Crystal & Symmetry & experiment & Method & Remark & Result \\
\hline
CuAu-ordered copper aluminum disulfide & - & - & HSE06 with spin-orbit coupling & - & E$_g$,dir − E$_g$ (HSE06+SOC) 0.00 eV; decrease in the HSE06 bandgap on including SOC 0.02 eV \\
MgO$_7$P$_2$V & No. 5 & - & r²SCAN+U & - & net magnetic moment μ 0.00 μ_B/atom \\
GeMn$_2$Se$_4$ & No. 121 & - & DFT (r2SCAN) & - & maximum local magnetic moment 4.22 Bohr magnetons; saturation magnetization 0.00 T; energy advantage of parallel spin alignment over the best alternative arrangement -87 meV per magnetic atom \\
B$_3$FO$_4$ & No. 62 & - & DFT (r2SCAN) & - & volume per atom 11.8 Å3/atom \\
AlBeIr$_2$ & No. 123 & - & DFT (r2SCAN) & - & volume per atom 12.1 Å3/atom \\
NiSeO$_4$·H$_2$O & No. 15 & - & r²SCAN+U+rVV10 & - & net magnetic moment μ 0.00 μ_B/atom \\
Y$_3$Zn & No. 221 & - & DFT (r2SCAN) & - & bulk elastic modulus 45 GPa \\
AsRuSb & No. 14 & AsRuSb (loellingite, Pnnm): density 8.45 g/cm³ (298 K) & DFT (r2SCAN) & - & density 8.62 g cm⁻³; signed distance to the hull of all other phases (positive above) 20 meV atom⁻¹; cohesive energy 4.25 eV/atom \\
Ti4Mo2Al3 & P-31m & - & DFT-PBE & - & volume per atom 16.0 Å3/atom \\
O$_3$SbTl & No. 214 & O3SbTl (P6322): volume 17.40 Å³/atom (diffraction) & r²SCAN+rVV10 & - & volume per atom 15.2 Å3/atom \\
F$_5$InZr & No. 99 & - & DFT-PBE & - & formation energy per atom -3.15 eV/atom \\
sodium arsenide (Na$_3$As) & No. 194 & - & hybrid DFT (HSE06) & - & theoretical smallest direct band-gap energy E$_g$,dir 0.78 eV \\
hR24-tungsten triboride & No. 166 & - & DFT (r2SCAN) & - & net magnetic moment μ 0.00 μ_B/atom \\
O$_9$Pb$_6$Rb$_5$ & No. 12 & - & DFT (r2SCAN) & - & formation energy per atom -1.27 eV/atom \\
Al$_4$Co$_3$ & No. 166 & - & DFT (r2SCAN) & the magnetic order is undecided & net magnetic moment μ 0.00 μ_B/atom \\
Fe$_2$H$_6$Y & No. 129 & - & DFT (r2SCAN) & - & density 4.85 g cm⁻³; signed distance to the hull of all other phases (positive above) 165 meV atom⁻¹; cohesive energy 3.22 eV/atom; N(E$_F$) 0.13 per eV per atom \\